DFT (r2SCAN) gives ScZrSi2P2 [P4mm] a volumetric mass density of 4.067 g/cc, a mean nearest-neighbor separation of 2.596 Å, a cell length a of 3.587 Å, a c lattice constant of 8.070 Å and an average nearest-neighbor distance at the 9-coordinate P site of 2.954 Å. hybrid DFT (HSE06) predicts that Ni3Pb [Pm-3m] (on the lattice of Pt3Pb) has a theoretical energy band gap of 0.00 eV. DFT-PBEsol predicts that NaHS [I4/m] (-1.2% biaxial strain in the (001) plane) (remark: without LO-TO splitting) has an ω_max(Γ) of 2270 1/cm. CHGNet 0.3.0 (machine-learned potential) gives Na2Rh [Fm-3m] (at 2 GPa) (remark: without LO-TO splitting) an ω_max(Γ) of 182 1/cm. M05 predicts that Sr2BN2I [R-3m] has a theoretical energy band gap of 4.90 eV. DFT (r2SCAN) gives Hf2Mo3Pt [R-3m] a formation enthalpy of -0.36 eV atom⁻¹. DFT-PBEsol gives W3Mo [Pm-3n] a N(E) within ~0.2 eV of EF of 0.350 states/eV per atom, a G_VRH of 136.8 GPa, an E_VRH of 357.7 GPa, an elastic modulus C11 of 615.7 GPa, an elastic modulus C12 of 156.3 GPa and an elastic modulus C44 of 95.41 GPa. hybrid DFT (HSE06) predicts that open-framework Si (Si24) (+1% biaxial strain in the (010) plane) (remark: without LO-TO splitting) has an ω_max(Γ) of 536 1/cm. Experimentally, unstrained Si (diamond cubic, Fd-3m) has a highest zone-centre phonon of 520 cm⁻¹ (single crystal, micro-Raman). DFT-PBEsol gives V4Cr [R-3m] (at 12 GPa) an average volume per atom of 11.9 Å³/atom. PBEsol+D3 gives ZnAlAsSe [R3m] an average volume per atom of 22.1 Å³/atom. GLLB-SC gives RbCu2VS4 [Ama2] a theoretical energy band gap of 1.97 eV. As measured, RbCu2VS4 (Ama2) has a band gap of 1.45 eV (optical measurement). DFT-PBEsol gives Ti8CN [Fm-3m] a N(E) within ~0.2 eV of EF of 1.220 states/eV per atom.